Simulation summary

With WC, we obtain for orthorhombic CdMg2SeTe2 [#36] a m_e* of 0.15 m_e.
With PBEsol, we obtain for tetragonal Al2CaS4 [#97] a formation enthalpy of -1.40 eV per atom.
Calculations on tetragonal BaSr2Zn [#139] with PBEsol yield a N(E) within ~0.4 eV of E_F of 1.010 states/eV per atom, a G_H of 11.52 GPa, a Young's modulus (Voigt–Reuss–Hill average) of 27.97 GPa, a highest phonon frequency at q = 0 for the cell used in the calculation of 110.3 cm-1, a ΔH_mix relative to Sr3Zn (P4/mmm) and Ba3Zn (P4/mmm) of -8.776 meV per atom and a ν_VRH of 0.214.
With SevenNet-0 (machine-learned potential), we obtain for cubic CaF6Te [#225] a formation enthalpy of -2.72 eV per atom.
Calculations on Al3P2Sb [I-4m2] with r2SCAN yield a minimum optical phonon frequency ω_min at the Γ point (imaginary modes negative) of 90.62 cm-1, a mean phonon thermal conductivity κ_ph at a temperature of 300 K of 35.05 W/mK, a lattice thermal conductivity κ_⊥ (normal to c) at room temperature of 41.09 W/mK and a Tr(κ_L)/3 at room temperature with zero isotopic mass variance of 35.61 W/mK.
With OFR2, we obtain for tetragonal CaCu2Zn2 [#139] a volume of 16.9 Å^3/atom.
In experiments on MgO3Ti (R-3), the band gap is 3.7 eV (298 K). Calculations on geikielite (MgO3Ti) [#148] with PBEsol+DMFT yield a theoretical E_g of 4.83 eV.
With r2SCAN, we obtain for trigonal C5GeSi5Sn [#156] (-0.8% biaxial strain in the (0001) plane) a minimum optical phonon frequency ω_min at the Γ point (imaginary modes negative) of 75.23 cm-1.
With PET-MAD-S 1.6 (machine-learned potential), we obtain for SrAu2MgGe [Imm2] a formation enthalpy of -0.63 eV per atom.
Calculations on tetragonal Cu4MnSe4 [#121] (at 4 GPa) with PET-OMat-S (machine-learned potential) yield a volume of 18.7 Å^3/atom.
Calculations on rhombohedral AgBa2FO2 [#166] with PBEsol (remark: without LO-TO splitting) yield a highest optical phonon frequency at Γ of 549 cm-1.
With PBEsol+D3(BJ), we obtain for triclinic ordered Mg0.5Cd0.5Se0.75S0.25 [#1] a m_e* of 0.13 m_e.
Calculations on L12 CoNi3 [#221] with HSE06 (remark: without LO-TO splitting) yield a highest optical phonon frequency at Γ of 296 cm-1.
With PBEsol, we obtain for rhombohedral Mg4S4SnTe [#160] a volume of 20.2 Å^3/atom.
Calculations on tetragonal N3Sc2Zr [#139] with MN15-L yield a theoretical E_g of 0.00 eV.
Calculations on AlBP2 [P3m1] (+0.5% uniaxial strain along [1-100]) with r2SCAN (remark: without LO-TO splitting) yield a highest optical phonon frequency at Γ of 700 cm-1.
Calculations on triclinic AgInSeSnTe3 [#1] with PBEsol yield a formation enthalpy of -0.21 eV per atom.
Calculations on Be2Hg2STe3 [Pmm2] (-2% biaxial strain in the (001) plane) with HSE06 yield a longest Hg–X distance (X = first-shell neighbor) of 2.786 Å and a strain perpendicular to the (001) plane of 2.042 %.
With SevenNet-0 (machine-learned potential), we obtain for tetragonal BaGa2Pt2 [#139] a bulk modulus B_0 of 89 GPa.
With PBEsol, we obtain for ZrAu2 [I4/mmm] a volume of 18.3 Å^3/atom.
Calculations on orthorhombic ordered Mg0.75Zn0.25S0.5Te0.5 [#25] with OFR2 yield a volume of 26.1 Å^3/atom.
With HSE03, we obtain for TiAs [P63/mmc] a N(E) within ~0.2 eV of E_F of 0.352 states/eV per atom.
With HSE06, we obtain for tetragonal AlBeScSe4 [#82] a theoretical direct band gap of 3.248 eV.
Calculations on SnMo2CGe2 [I-4m2] with HSE06 yield a formation enthalpy of 0.54 eV per atom.
With r2SCAN, we obtain for Mo2CoB2 [Immm] a formation enthalpy of -0.47 eV per atom.
With PET-OMAD-S (machine-learned potential), we obtain for trigonal As2Ba2Sr [#164] (+1.5% biaxial strain in the (0001) plane, other dimensions held) (remark: without LO-TO splitting) a highest optical phonon frequency at Γ of 135 cm-1.
Calculations on orthorhombic MgMnPt2 [#47] with PBEsol yield a N(E) within ~0.4 eV of E_F of 0.395 states/eV per atom, a G_H of 74.07 GPa, a Young's modulus (Voigt–Reuss–Hill average) of 193.2 GPa, a maximum spin magnetic moment on a single atom of 3.860 μB, a ν_VRH of 0.304 and a v_L (polycrystal) of 4.461 km/s.
Calculations on monoclinic MgS5SeSr5 [#8] with r2SCAN yield a formation enthalpy of -2.27 eV per atom.
Experiment gives Rh2CoSb (I4/mmm) a saturation moment per atom of 0.65 μB (tetragonal D0_22 Heusler, single crystal, 2 K, magnetometry). Calculations on Rh2CoSb [I4/mmm] with TASK yield a magnetic moment of 0.56 Bohr magnetons per atom.
With r2SCAN, we obtain for AgSiF6 [P-1] (remark: without LO-TO splitting) a highest optical phonon frequency at Γ of 810 cm-1.
Calculations on tetragonal AlCu2Ni [#123] with PBEsol yield a ρ(300 K) of 6.8 uOhm cm.
Calculations on tetragonal CHfN2Ta2 [#107] with HSE12s+SOC yield a N(E) within ~0.2 eV of E_F of 0.235 states/eV per atom.